Simulation summary

formula; symmetry; system; theory; remark; result; measured
B7NSb6; I-4m2; -; HSE06 hybrid DFT; doubtful; calculated direct band gap 0.300 eV; -
CsRbCd2P2; P-3m1; -; r²SCAN0; -; calculated direct band gap 1.874 eV; -
YHI2; P6_3/mmc; -; HSE06+D3(BJ); -; "calculated direct band gap 3.861 eV; direction-averaged hole mass mh (harmonic mean) 1.307 m₀"; -
CsZn2BO3Cl2; R32; -1% biaxial strain in the (0001) plane; GW (G0W0 from HSE06); -; calculated direct band gap 7.493 eV; -
LiYS2; R-3m; -; SCAN; -; calculated direct band gap 3.405 eV; -
CaBiO2Cl; P21/m; -; PBEsol+D3(BJ); -; calculated direct band gap 3.787 eV; -
TiS3; Cmcm; +0.75% biaxial strain in the (010) plane; MGGAC; -; calculated direct band gap 0.651 eV; unstrained TiS3 (P21/m): band gap 1.3 eV
CaNaSCl; R3m; -; HSE06 hybrid DFT; -; calculated direct band gap 4.314 eV; -
YSc3In2N6; P3m1; -; HSE06 hybrid DFT; -; calculated direct band gap 2.030 eV; -
Ga5AlP4Sb2; Pmm2; -0.75% biaxial strain in the (001) plane; B1WC; -; calculated direct band gap 1.107 eV; -
HfS2; R-3m; at 1 GPa; GW (G0W0 from r²SCAN); -; calculated direct band gap 3.263 eV; -
normal spinel MgAl2O4; -; -1% uniaxial strain along [110]; DFT (PBEsol); -; calculated direct band gap 5.221 eV; -
chalcopyrite CuBSe2; -; -1.5% biaxial strain in the (100) plane; HISS+SOC; -; "calculated direct band gap 2.592 eV; E(ε) − E(0) 3.885 meV/atom; average of the two in-plane principal stresses (tension taken as positive) -2.499 GPa"; -
8H-SiC; -; +1.5% uniaxial strain along [1-100]; GFN1-xTB (tight binding); -; calculated direct band gap 2.810 eV; unstrained SiC (3C, F-43m): smallest direct gap 5.8 eV (X5v-X1c critical point transition, assigned with band calculation, reflectivity)
GaPO4; Cmcm; on the lattice of GaVO4; LC-ωPBE; -; calculated direct band gap 10.14 eV; unstrained GaPO4 (P3121): band gap 7.1 eV
Sc3GaN4; Cmmm; -; N12-SX; -; calculated direct band gap 1.570 eV; -